Calculated properties

1. Co<sub>3</sub>Sr<sub>4</sub>F<sub>14</sub> (space group P-62m): r2SCAN magnetic moment per atom 0.43 μ_B/atom
2. Mo3P (space group I-42m): AM05 N(E) within ~0.4 eV of E<sub>F</sub> 0.683 states/eV per atom
3. Ni<sub>5</sub>Fe<sub>5</sub>Y<sub>2</sub> (space group Amm2), biaxially strained by +3% in the (001) plane: PBE N(E) within ~0.4 eV of E<sub>F</sub> 0.990 states/eV per atom, spin polarisation near the Fermi level -54.37 %, max. atomic spin moment m<sub>s</sub> 2.548 μ_B, average in-plane stress (tensile positive) 6.000 GPa
4. Pb<sub>8</sub>S<sub>7</sub>Se (space group P2/m), biaxially strained by -0.75% in the (001) plane: PBEsol average volume per atom 25.9 Å³/atom
5. HgCdSSe (space group Pmm2), biaxially strained by +3.6% in the (001) plane: Stillinger-Weber (force field) energy difference ΔE with respect to the unstrained lattice 17.46 meV atom⁻¹, average in-plane stress (tensile positive) 2.838 GPa
6. cubic SrTiO3 (space group Pm-3m), +1% biaxial strain in the (001) plane: HSE06 calculated bandgap energy 3.21 eV [measured: unstrained SrTiO3 (perovskite, Pm-3m): band gap 3.3 eV]
7. SnCuAg<sub>2</sub> (space group P3m1): PBEsol N(E) within ~0.2 eV of E<sub>F</sub> 0.345 states/eV per atom
8. Pb2Bi2Se5 (space group P-3m1): HSE06 calculated bandgap energy 0.85 eV
9. AlCuCoTi (space group P4mm): r2SCAN (remark: doubtful: it includes the strain energy of another functional's geometry) E<sub>f</sub> -0.32 eV/atom
10. NbSSe (space group P-6m2), uniaxial strain ∥ [0001]: +1.5%: GFN1-xTB (tight binding) N(E) within ~0.4 eV of E<sub>F</sub> 1.038 states/eV per atom, energy difference ΔE with respect to the unstrained lattice 1.795 meV atom⁻¹, uniaxial stress σ (positive in tension) 2.424 GPa
11. C36 TiCo2 (space group P63/mmc), +2% uniaxial strain along [0001]: PBEsol N(E) within ~0.4 eV of E<sub>F</sub> 1.405 states/eV per atom, spin polarisation near the Fermi level -10.68 %, max. atomic spin moment m<sub>s</sub> 0.437 μ_B, energy difference ΔE with respect to the unstrained lattice 4.720 meV atom⁻¹, uniaxial stress σ (positive in tension) 6.250 GPa
12. GaInS<sub>2</sub>, sheet, uniaxial Δa/a<sub>0</sub> = +1% at fixed transverse dimensions, with a the shortest lattice vector: PBE0@PBE valence band maximum below the vacuum level 7.17 eV
13. CTiO<sub>4</sub> (space group Cmmm): PBE E<sub>f</sub> -0.96 eV/atom
14. AlCuAgPt (space group Pmmm), (001) in-plane biaxial strain of +2%, no out-of-plane cell relaxation: PET-MAD-S 1.6 (machine-learned potential) energy difference ΔE with respect to the unstrained lattice 11.67 meV atom⁻¹, average in-plane stress (tensile positive) 6.176 GPa
15. rock-salt PbTe, biaxially strained by +0.8% in the (111) plane: GW (G0W0 from PBE) calculated direct band gap 0.889 eV [measured: unstrained PbTe (rocksalt, Fm-3m): smallest direct gap 0.32 eV (300 K, direct)]
16. BiSnMn<sub>6</sub> (space group P-6m2): PET-OMat-S (machine-learned potential) elastic stiffness constant C<sub>44</sub> 72.55 GPa